Computed values

We ran optB86b-vdW on rocksalt SrTe and found that its K0 is 35 GPa. In experiments on it, the bulk modulus is 39.5 GPa (powder).
When delta-CsPbI₃ is calculated with DFT (r2SCAN), the enthalpy of formation is -1.21 eV per atom. Measurements on it find a formation enthalpy of -538.9 kJ/mol (solution calorimetry in DMSO).
We ran SCAN on chalcopyrite CuGaS₂ and found that its enthalpy of formation is -0.68 eV per atom.
We ran DFT (PBEsol) on monoclinic Ca1 O5 Te2 in #14 and found that its enthalpy of formation is -1.69 eV per atom.
When fluorite-type LuH2 in Fm-3m is calculated with rev-vdW-DF2, the enthalpy of formation is -0.70 eV per atom. In experiments on LuH2 (Fm-3m), the formation enthalpy is -208 kJ/mol.
When monoclinic Rh1 Si1 in #14 is calculated with r²SCAN-L, the atomic volume is 13.5 Å^3/atom. Experiment gives it a volume of 13.04 Å³/atom (diffraction).
When La2Zr2O7 in Fd-3m is calculated with DFT (r2SCAN), the C33 is 282 GPa, the C44 is 93.1 GPa and the C66 is 93.1 GPa.
When PdGa in P213 is calculated with PET-MAD (a learned potential that was trained on r²SCAN), at its own relaxed structure and not DFT's, the enthalpy of formation is -0.67 eV per atom. In the lab, it shows a formation enthalpy of -143 kJ/mol (give or take 0.024, by high-temperature direct synthesis calorimetry).
We ran DFT (r2SCAN) on trigonal Cs₃Sb₂Cl₉ in #150 and found that its lattice parameter a is 7.664 Å and its cell length c is 9.362 Å. In experiments on Cs3Sb2Cl9 (P321), a = 7.633, c = 9.345 Å (diffraction).
When monoclinic Cu1 Mn1 O2 in #12 is calculated with DFT (PBEsol), the calculated energy band gap is 0.47 eV.
We ran LAK on perovskite NdScO₃ and found that its C33 is 291 GPa, its C44 is 90.6 GPa and its C66 is 105 GPa.
When chalcopyrite CdSiAs₂ is calculated with r²SCAN-L, the calculated energy band gap is 0.82 eV. Measurements on CdSiAs2 (I-42d) find a band gap of 1.55 eV.
We ran r²SCAN+rVV10 on tetragonal Al1 Ge1 Nd1 in #109 and found that its lattice parameter a is 4.250 Å and its cell length c is 14.639 Å. As measured, Al1 Ge1 Nd1 (I41md) has a = 4.226, c = 14.604 Å (tetragonal LaPtSi type, 20 K, neutron powder diffraction).
When tetragonal O1 Se1 Th1 in #129 is calculated with DFT (r2SCAN), the calculated energy band gap is 1.23 eV. As measured, it has a band gap of 1.65 eV (single crystal, single-crystal optical absorption).
When Ti2InC in P63/mmc is calculated with HSE06+D3, the atomic volume is 14.1 Å^3/atom.
When rhombohedral Ag5 I1 O6 in #167 is calculated with DFT (PBEsol), the atomic volume is 13.3 Å^3/atom. Experimentally, it has a volume of 13.63 Å³/atom (diffraction).
When CsCl-type FeAl is calculated with PBE0, the enthalpy of formation is -0.19 eV per atom. In the lab, it shows a formation enthalpy of -50 kJ/mol (B2).
When diopside (CaMgSi₂O₆) is calculated with B3LYP, the enthalpy of formation is -3.19 eV per atom. Experimentally, CaMgSi2O6 (C2/c) has a formation enthalpy of -3200.6 kJ/mol (diopside, 298 K).
When B1 LiF is calculated with HSEsol, the highest Γ phonon frequency (with NAC) is 666 1/cm and the ωLO(Γ) is 666 1/cm. Experiment gives LiF (Fm-3m) a zone-centre LO phonon of 665 cm⁻¹ (infrared optical spectra).
We ran PBE+D3 on cubic Laves phase GdPt₂ (remark: in its own antiferromagnetic order) and found that its net spin moment is 0.00 μB/atom. Experiment gives GdPt2 (Fd-3m) a saturation moment per atom of 2.26 μB.
We ran HSEsol on orthorhombic Ba1 Cu1 Gd2 O5 in #62 and found that its enthalpy of formation is -2.84 eV per atom.
When orthorhombic Ba1 O5 Sm2 Zn1 in #62 is calculated with DFT-LDA, the atomic volume is 13.9 Å^3/atom. In experiments on Ba1 O5 Sm2 Zn1 (Pnma), the volume is 14.64 Å³/atom (diffraction).
When hexagonal Al3 Ce1 Ni2 in #191 is calculated with r²SCAN+D4, the lattice parameter a is 5.247 Å and the cell length c is 4.012 Å. In the lab, it shows a = 5.28, c = 4.04 Å (CaCu5 type superstructure).
When monoclinic S3 Ti1 in #11 is calculated with revPBE (remark: the highest of several in any direction), the ωLO(Γ) is 551 1/cm.
When rhombohedral Bi in #166 is calculated with OFR2, the atomic volume is 34.6 Å^3/atom. Experimentally, it has a volume of 34.99 Å³/atom (4 K, diffraction).
When rocksalt EuTe is calculated with PBE0 (remark: without LO-TO splitting), the highest-frequency Γ mode without LO–TO splitting is 101 1/cm. Experimentally, EuTe (Fm-3m) has a highest zone-centre phonon of 110 cm⁻¹ (at 5 K, by far-infrared transmission, on a film).
When monoclinic H2 O7 Ti3 in #12 is calculated with rVV10, the lattice parameter a is 15.942 Å, the cell parameter along the b axis is 3.759 Å, the cell length c is 9.551 Å and the angle β between lattice vectors a and c is 98.31 degrees.
When rhombohedral Bi1 S2 Tl1 in #166 is calculated with r²SCANh, the lattice parameter a is 4.114 Å and the cell length c is 22.304 Å. Experimentally, Bi1 S2 Tl1 (R-3m) has a = 4.104, c = 21.93 Å (X-ray diffraction).
We ran AM05 on hexagonal TaSi₂ and found that its enthalpy of formation is -0.63 eV per atom. When TaSi2 (P6422) is measured, the formation enthalpy is -28.466 kcal/mol (298 K).
We ran DFT (PBE) on rocksalt CrN (remark: in the listed cell's axes, as a mean over any domains of the calculated Pmmn structure) and found that its C11 is 538 GPa, its C12 is 109 GPa, its C13 is 109 GPa, its C33 is 538 GPa, its C44 is 123 GPa and its C66 is 123 GPa. When CrN (Fm-3m) is measured, the C11 is 540 GPa (film, X-ray diffraction strain analysis of a polycrystalline coating).
When CdP4 in P21/c (on the r2SCAN structure) is calculated with G0W0@PBE, the calculated smallest direct gap is 1.08 eV. In experiments on CdP4 (P21/c), the band gap is 0.91 eV.
When hexagonal VSi₂ is calculated with B3LYP, the ΘD is 787 K. In the lab, it shows a Debye temperature of 660 K (calorimetric, low-temperature specific heat).